{"formula": "AlGaNSb", "sg": "Cc", "case": "As-for-N substitution (AsN), sublattice concentration 1/8", "xc": "r2SCAN", "a-axis length [angstrom]": 7.631, "b [angstrom]": 7.607, "lattice constant c [angstrom]": 6.395, "average bond length at the dopant site (4 nearest neighbors) [angstrom]": 2.409, "change in average atomic volume [%]": 4.948}
{"formula": "MgTe", "sg": "R-3m", "case": "sheet, 3 layers", "expt.": "bulk MgTe (F-43m): band gap = 3.5 eV (quoted in the Experimental column of Table 1)", "xc": "HSE06+D3", "computed direct band gap [eV]": 3.383}
{"formula": "Zr3Ta2C5", "sg": "C2/m", "case": "Hf substituting for Ta, 1 in 6", "xc": "r²SCAN+D3(BJ)-ATM+SOC", "mean density of states in a window of roughly ±0.4 eV centred on E_F [states/eV per atom]": 0.229}
{"formula": "SnIn5Sb3Te", "sg": "P1", "case": "Mg-for-In substitution (MgIn) (site 5 of 5), sublattice concentration 1/15", "xc": "HSE06", "computed largest gap near E_F [eV]": 0.364, "computed ε(lowest unoccupied) − ε(highest occupied) [eV]": 0.000}